Calculated properties

GeSb2Te4 (R3m); HSE06+D3; calculated smallest valence-to-conduction band separation at the same k-point: 0.22 eV; calculated band gap in the presence of spin-orbit coupling: 0.00 eV; crystal density: 6.62 g/cc; energy above the lowest-energy combination of other phases: 9 meV/atom; vs experiment: GeSb2Te4 (stable, layered, R-3m): density = 6.467 g/cm³ (calculated from lattice parameters)
tetrafluoroammonium tetrafluoroborate ((NF$_4$)(BF$_4$)) (Pbcm, orthorhombic); r²SCAN+rVV10; calculated smallest valence-to-conduction band separation at the same k-point: 4.95 eV
CaB2C6 (Fmm2); r2SCAN; calculated smallest valence-to-conduction band separation at the same k-point: 0.88 eV
AgAlSnS$_4$ (I$\bar{4}$, tetragonal); HSE06; calculated smallest valence-to-conduction band separation at the same k-point: 2.86 eV; calculated band gap in the presence of spin-orbit coupling: 2.74 eV
Si$_2$Te (Cmcm, orthorhombic); r²SCANh; calculated smallest valence-to-conduction band separation at the same k-point: 0.18 eV; crystal density: 3.82 g/cc; energy above the lowest-energy combination of other phases: 66 meV/atom
LiMnI$_3$ (C2/m, monoclinic); HSE06; calculated smallest valence-to-conduction band separation at the same k-point: 4.22 eV
beta-NaFeO2-type magnesium tin nitride; HSE06; calculated smallest valence-to-conduction band separation at the same k-point: 2.30 eV; calculated band gap in the presence of spin-orbit coupling: 2.30 eV; vs experiment: MgSnN2 (alloy, Fm-3m): band gap = 2.3 eV
Tl2PbHfSe4 (C2/c); HSE06; calculated smallest valence-to-conduction band separation at the same k-point: 2.03 eV; calculated band gap in the presence of spin-orbit coupling: 0.74 eV
Sr3Ga2O6 (P21); HSE06; calculated smallest valence-to-conduction band separation at the same k-point: 4.74 eV; calculated band gap in the presence of spin-orbit coupling: 4.70 eV
HgZn2SeS2 (Cmc21); HSE06; calculated smallest valence-to-conduction band separation at the same k-point: 1.91 eV; calculated band gap in the presence of spin-orbit coupling: 1.88 eV
BiCoS (P2$_1$3, cubic); r²SCAN+rVV10; calculated smallest valence-to-conduction band separation at the same k-point: 0.63 eV
CsCuMgS2 (I-4m2); HSE06; calculated smallest valence-to-conduction band separation at the same k-point: 3.08 eV; crystal density: 3.94 g/cc; energy above the lowest-energy combination of other phases: 7 meV/atom
AsN$_9$ (P2$_1$/c, monoclinic); HSE06; calculated smallest valence-to-conduction band separation at the same k-point: 4.56 eV; calculated band gap in the presence of spin-orbit coupling: 4.51 eV
orthorhombic BiSbSe3 (Pnma); HSE06; calculated smallest valence-to-conduction band separation at the same k-point: 1.41 eV; calculated band gap in the presence of spin-orbit coupling: 0.99 eV
ordered Mg$_{0.5625}$Cd$_{0.4375}$O (P$\bar{1}$, triclinic), spin-unpolarized; r²SCANh; calculated smallest valence-to-conduction band separation at the same k-point: 3.51 eV; crystal density: 6.01 g/cc
La$_2$Zn$_2$O$_5$ (Cc, monoclinic); HSE06; calculated smallest valence-to-conduction band separation at the same k-point: 4.40 eV
ZnBeSe$_2$ (I$\bar{4}$2d, tetragonal); HSE06; calculated smallest valence-to-conduction band separation at the same k-point: 3.58 eV
Ba$_3$Zn$_3$(TeO$_6$)(PO$_4$)$_2$ (P321, trigonal); HSE06; calculated smallest valence-to-conduction band separation at the same k-point: 5.13 eV; calculated band gap in the presence of spin-orbit coupling: 5.05 eV
Sr$_2$FeUO$_6$ (P2$_1$/c, monoclinic); r²SCAN+U; calculated smallest valence-to-conduction band separation at the same k-point: 0.64 eV
CdBe$_4$Te$_5$ (I$\bar{4}$, tetragonal); HSE06; calculated smallest valence-to-conduction band separation at the same k-point: 3.32 eV; calculated band gap in the presence of spin-orbit coupling: 2.57 eV
CsAsSe$_3$ (P2$_1$/c, monoclinic); HSE06; calculated smallest valence-to-conduction band separation at the same k-point: 2.22 eV
Ruddlesden–Popper Sr$_4$Ti$_3$O$_{10}$; HSE06; calculated smallest valence-to-conduction band separation at the same k-point: 3.73 eV; calculated band gap in the presence of spin-orbit coupling: 3.38 eV; crystal density: 5.10 g/cc; energy above the lowest-energy combination of other phases: -1 meV/atom; vs experiment: Sr4Ti3O10 (I4/mmm): band gap = 3.39 eV (film, 49.3 nm, in the basal plane, ellipsometry and reflectivity)
tellurium tetrafluoride (TeF$_4$) (P2$_1$2$_1$2$_1$, orthorhombic); HSE06; calculated smallest valence-to-conduction band separation at the same k-point: 5.88 eV; calculated band gap in the presence of spin-orbit coupling: 5.71 eV
NaBaYF6 (P3); HSE06; calculated smallest valence-to-conduction band separation at the same k-point: 9.25 eV; calculated band gap in the presence of spin-orbit coupling: 9.00 eV
spinel CdIn2Se4 (Fd-3m); HSE06; calculated smallest valence-to-conduction band separation at the same k-point: 1.19 eV; calculated band gap in the presence of spin-orbit coupling: 1.00 eV; vs experiment: CdIn2Se4 (α, P-42m): band gap = 1.55 eV (indirect, photoconductivity); CdIn2Se4 (β): smallest direct gap = 1.49 eV (300 K, unpolarized, absorption)
ZnAl$_2$GeN$_4$ (Pmn2$_1$, orthorhombic); HSE06; calculated smallest valence-to-conduction band separation at the same k-point: 4.42 eV; calculated band gap in the presence of spin-orbit coupling: 4.42 eV
GaNbO$_3$ (C2/m, monoclinic); HSE06; calculated smallest valence-to-conduction band separation at the same k-point: 2.63 eV; calculated band gap in the presence of spin-orbit coupling: 2.41 eV
ordered Hg$_{0.2}$Cd$_{0.8}$S (R3m, rhombohedral); HSE06+D3; calculated smallest valence-to-conduction band separation at the same k-point: 1.58 eV; calculated band gap in the presence of spin-orbit coupling: 1.57 eV; crystal density: 5.48 g/cc; energy above the lowest-energy combination of other phases: 4 meV/atom; vs experiment: Hg0.2Cd0.8S (phase not stated): density = 5.492 g/cm³ (orthorhombic, X-ray density from lattice parameters)
Tb3GaO6 (Cmc21); HSE06 (remark: 4f levels left out); calculated smallest valence-to-conduction band separation at the same k-point: 5.48 eV; calculated band gap in the presence of spin-orbit coupling: 5.32 eV
BiTiNbO$_6$ (Pna2$_1$, orthorhombic); HSE06; calculated smallest valence-to-conduction band separation at the same k-point: 3.74 eV; calculated band gap in the presence of spin-orbit coupling: 3.62 eV; crystal density: 6.69 g/cc; energy above the lowest-energy combination of other phases: 24 meV/atom
CuIn$_3$Se$_5$ (P1, triclinic); HSE06; calculated smallest valence-to-conduction band separation at the same k-point: 1.18 eV; calculated band gap in the presence of spin-orbit coupling: 1.11 eV; vs experiment: CuIn3Se5 (phase not stated): band gap = 1.23 eV
GdBiTe3 (R3m); HSE06; calculated smallest valence-to-conduction band separation at the same k-point: 1.39 eV